{"formula": "Fe2Ni2Co", "sg": "P4/n", "case": "2/2 SL", "xc": "SevenNet-l3i5 (machine-learned potential)", "ΔEf [eV atom⁻¹]": 0.0}
{"formula": "HfIn", "sg": "Pnma", "xc": "DFT (PBEsol)", "ΔEf [eV atom⁻¹]": 0.0}
{"formula": "SnSb2Te4", "case": "ultrathin sheet, 180°-twisted bilayer, Te-on-Te stacking", "xc": "DFT (PBE)", "VBM depth below vacuum [eV]": 4.8}
{"formula": "zinc-blende AlAs", "sg": "F-43m", "xc": "DFT (PBEsol)", "calculated Eg [eV]": 1.4, "measured": "band gap = 2.16 eV (298 K)"}
{"formula": "NbRu2Al", "sg": "P4/mmm", "xc": "PW91", "remark": "doubtful: the average over energy may be far from the value at the Fermi level itself, and can even change the other way", "DOS near EF (about ±0.4 eV) [states/eV per atom]": 0.345}
{"formula": "NaLiTaNbO6", "sg": "R3", "case": "1/1 SL", "xc": "DFT (PBEsol)", "electron effective mass m* [m₀]": 1.35}
{"formula": "SrPdPt", "sg": "P-4m2", "case": "2/2 SL", "xc": "WC", "calculated Eg [eV]": 0.0}
{"formula": "ordered Sc0.5In0.5N", "sg": "P3m1", "case": "3/3 SL", "xc": "DFT (r2SCAN)", "electron effective mass m* [m₀]": 0.21}
{"formula": "Pd2GeSi", "sg": "Pmn21", "xc": "MACE-MPA-0 (machine-learned potential)", "cell volume per atom [Å3/atom]": 16}
{"formula": "PbSnSeTe", "sg": "P4/mmm", "xc": "SevenNet-l3i5 (machine-learned potential)", "ΔEf [eV atom⁻¹]": -0.4}
{"formula": "Ni4GaGeAl2", "sg": "P4/mmm", "case": "2 + 2 superlattice", "xc": "DFT-LDA", "remark": "doubtful: it includes the strain energy of another functional's geometry", "ΔEf [eV atom⁻¹]": -0.5}
{"formula": "NbCrAlC", "sg": "P6_3mc", "xc": "PET-OMat-S (machine-learned potential)", "C44 [GPa]": 124.0, "Poisson's ratio (Voigt–Reuss–Hill average)": 0.221, "aggregate compressional wave velocity VP [km s⁻¹]": 7.128, "isotropic aggregate VS [km s⁻¹]": 4.264, "θD^el [K]": 595.8}
{"formula": "SiGeN2O", "sg": "Cm", "case": "1/1 SL", "xc": "PBE+D3(BJ)", "remark": "doubtful", "hole effective mass mh* harmonically averaged over directions [m₀]": 3.106}
{"formula": "BaSrZrSnO6", "sg": "Pmm2", "case": "2/2 SL", "xc": "DFT-LDA", "remark": "doubtful: it includes the strain energy of another functional's geometry", "ΔEf [eV atom⁻¹]": -3.1}
{"formula": "ordered GaAs0.5P0.5", "sg": "P-4m2", "case": "2/2 SL", "xc": "GFN1-xTB (tight binding)", "θD^el [K]": 315.1}
{"formula": "MoTe2 (molybdenum ditelluride)", "case": "ultrathin sheet, 2L, θ = 180°, Te atop Mo", "xc": "DFT-LDA", "E_vac − E_CBM [eV]": 4.1}
{"formula": "CeCuSn", "sg": "P63/mmc", "xc": "DFT (PBE)", "largest atomic spin magnetic moment [Bohr magnetons]": 0.766}
{"formula": "MgCdZn2O4", "sg": "Pm", "case": "2/2 SL", "xc": "DFT (PBE)", "remark": "doubtful: it includes the strain energy of another functional's geometry", "ΔEf [eV atom⁻¹]": -1.5}
{"formula": "orthorhombic palladium monosilicide", "xc": "DFT (PBEsol)", "cell length a [Å]": 5.545, "lattice constant b [Å]": 3.452, "unit cell dimension c [Å]": 6.077, "density ρ [g/cm^3]": 7.680, "nearest-neighbor distance averaged over all atoms [Å]": 2.430, "average distance between Pd and its 10 nearest neighbours [Å]": 2.650, "measured": "a = 5.65, b = 3.4, c = 6.15 Å (powder, X-ray diffraction, on the paper's own axes), density = 7.62 g/cm³ (MnP type, X-ray density)"}
{"formula": "rock-salt scandium nitride", "xc": "SevenNet-l3i5 (machine-learned potential)", "incompressibility [GPa]": 198, "measured": "bulk modulus = 221 GPa (powder, synchrotron XRD in a diamond anvil cell to 53.9 GPa)"}
{"formula": "ordered InSe0.5S0.5", "case": "ultrathin sheet, 2L, θ = 180°, Se atop S", "xc": "HSE06@PBE", "calculated minimum direct energy gap [eV]": 2.015}
{"formula": "SnPbCSi", "sg": "Pmm2", "case": "3/3 SL", "xc": "PET-OMAD-S (machine-learned potential)", "ΔEf [eV atom⁻¹]": 0.9}
{"formula": "SrLaPd4Ge4", "sg": "Pmmn", "case": "2/2 SL", "xc": "DFT (r2SCAN)", "DOS near EF (about ±0.4 eV) [states/eV per atom]": 0.549}
{"formula": "Rh", "sg": "Fm-3m", "xc": "DFT (r2SCAN)", "DOS near EF (about ±0.4 eV) [states/eV per atom]": 1.373}